DFT results

Compound, Space group, System, Method, Remark, Result, measured
ordered SnW0.5Mo0.5S4, Pmm2, -1.5% uniaxial deformation along [100], PBE+D3(BJ), -, longest distance from Mo to its first shell of neighbours 2.418 Å; mean transverse strain 0.232 %, -
GeSiCSn, R3m, -, DFT-LDA, -, density of states within about 0.2 eV of the Fermi level 0.218 states/eV per atom, -
ordered Mo0.4W0.6, C2/m, -, PBE+SOC, -, density of states within about 0.2 eV of the Fermi level 0.501 states/eV per atom, -
rock-salt CsF, Fm-3m, -, PBE+D3(BJ), -, electron effective mass 0.42 m_e, -
MgGe3Cd2O6, P4mm, at a pressure of 3 GPa, rev-vdW-DF2, -, volume 13.7 Å³/atom, -
ordered AlSb0.5As0.5, P3m1, -, DFT (PBE), doubtful: the gap is so narrow that the bands may be inverted, electron effective mass 0.09 m_e, -
Hg4Se3Te, P3m1, -, SevenNet-0+D3(BJ) (machine-learned potential), -, elastic constant C44 4.33 GPa, -
TiMoSe2S2, P-6m2, in the unit cell of WMoSe2S2, PBE+D3(BJ), -, density of states at the Fermi level 0.265 states/eV per atom, -
CsCl-type FeAl, -, +2% isotropic strain within the (110) plane, DFT (PBEsol), -, density of states within about 0.2 eV of the Fermi level 1.105 states/eV per atom; mean Fermi velocity 3.038 10⁵ m/s; spin polarisation near the Fermi level -75.59 %; largest spin moment on one atom 0.753 μB; energy relative to the unstrained cell 11.23 meV/atom, unstrained FeAl (Pm-3m): ordered moment = 0 μB (for Fe)
TiReS4, -, 2D form, r2SCAN meta-GGA, -, density of states within about 0.2 eV of the Fermi level 0.258 states/eV per atom, -
SnSeTe, P3m1, -, PBE+D3(BJ), -, elastic constant C13 49.41 GPa; elastic constant C33 67.83 GPa; elastic constant C44 3.02 GPa; Poisson's ratio (Hill average) 0.434, -
ZrVN2, R-3m, -, MACE-MPA-0 (machine-learned potential), -, formation energy -1.30 eV/atom, -
PtMoSe3Te, P3m1, -, PBE+D3(BJ), -, formation energy -0.16 eV/atom, -
NaBiS2, R-3m, -1.6% isotropic strain within the (0001) plane, DFT (PBE), -, electron effective mass 0.24 m_e, -
Cu2FCl, P4/mmm, at a pressure of 2 GPa, DFT (PBE), doubtful, density of states within about 0.2 eV of the Fermi level 0.056 states/eV per atom, -
Y3C2I, P-3m1, -, DFT (PBE), -, formation energy -0.72 eV/atom, -
SrHgPBr, Pmm2, -, PET-OMAD-S+D3(BJ) (machine-learned potential), -, volume 26.8 Å³/atom, -
Sr2Au3Sb3O8, R32, -, SevenNet-0 (machine-learned potential), without LO-TO splitting, highest zone-center phonon 424 cm-1, -
Na2ClBr, R-3m, -1% biaxial strain in the (10-10) plane, DFT (PBE), -, static dielectric constant 6.6, -
AgCrS2, R3m, "uniaxial [1-100] strain of +1.5%, laterally clamped", DFT (PBE), -, magnetic moment 0.75 μB/atom, -
Zr4TiC2N3, I4/mmm, -, SevenNet-0 (machine-learned potential), -, volume 12.1 Å³/atom, -
Be2LiZnAl2, Pm, -, PET-OMat-S (machine-learned potential), -, formation energy 0.21 eV/atom, -
MgZnPI, -, "sheet, +1% uniaxial strain in its plane, at right angles to a shortest lattice vector", HSE06@PBE, doubtful, electron affinity 1.90 eV, -
MgCd2Te3, P3m1, "ε_biax = +2% in the (0001) plane, all other strains zero", DFT (PBEsol), doubtful, static dielectric constant 11.1, -